DFT results

compound & symmetry & case & method & remark & result & expt. \\
\hline
Ni2B & I4/mcm & interstitial Cl & r²SCAN & - & volume that one added Cl atom takes up 25.6 Å³; change of the cell's net moment with one Cl atom added 0.00 μB & - \\
(331) C15 YIr₂ surface & Fd3̄m & - & PBEsol & - & work function 3.72 eV & - \\
Co₂GaGe₂ & P3̄m1 & - & revTPSS & - & volume 13.3 Å³/atom & - \\
(131) RbPbBr₃ surface & Cmcm & - & r2SCAN+rVV10 & - & surface energy 0.26 J/m2 & - \\
Gd₇InNb₈O₃₂ & C2 & - & r²SCAN & the magnetic order is undecided & largest atomic moment 6.88 μB; magnetisation 0.14 T; lead of parallel spins over the best other order -1 meV per magnetic atom & - \\
(101̄1) hexagonal ZrO surface & P6̄2m & slab: large & r²SCAN & - & adsorption energy of H by r2SCAN -0.898 eV & - \\
Ti₃Sn₂O₁₀ & Cmm2 & - & HSE06 & - & net magnetic moment 0.00 μB/atom & - \\
Cs2AgNbS4 & Fddd & (011) surface & r²SCAN & - & surface energy 0.13 J/m2 & - \\
Ba₂SrTi₂O₇ & I4/mmm & - & HSE06 & - & theoretical band gap 3.47 eV & - \\
Ca2Hf7O16 & R-3 & - & r²SCAN & - & depth of the self-trapped electron's level 2.28 eV; electron self-trapping energy 1.07 eV; depth of the level of an electron self-trapped on Hf 2.28 eV & - \\
CdBiSb & P1 & neutral Cd monovacancy (V(Cd)) & r2SCAN+rVV10 & - & change of the net moment by a vacancy 0.00 μB & - \\
Cu7Be & P4/mmm & (103) surface & r²SCAN & - & surface energy 1.72 J/m2 & - \\
Bi₂WO₆ & C2/m & - & r2SCAN+rVV10 & - & formation energy -1.88 eV/atom & Bi2WO6 (Pca21): formation enthalpy = -1441 kJ/mol, or -1.659 eV/atom (oxide-melt solution calorimetry) \\
LaAuO₃ & Pbcm & - & the study of doping limits (r2SCAN, against HSE06's band edges) & - & n-type doping limit below the conduction-band bottom 0.77 eV; p-type doping limit above the valence-band top 0.12 eV & - \\
Cu3AsTe4 & I-42m & - & PBEsol & - & volume 25.8 Å³/atom & - \\
BaLa2F8 & C2/m & - & PBE0 & - & formation energy -4.28 eV/atom & - \\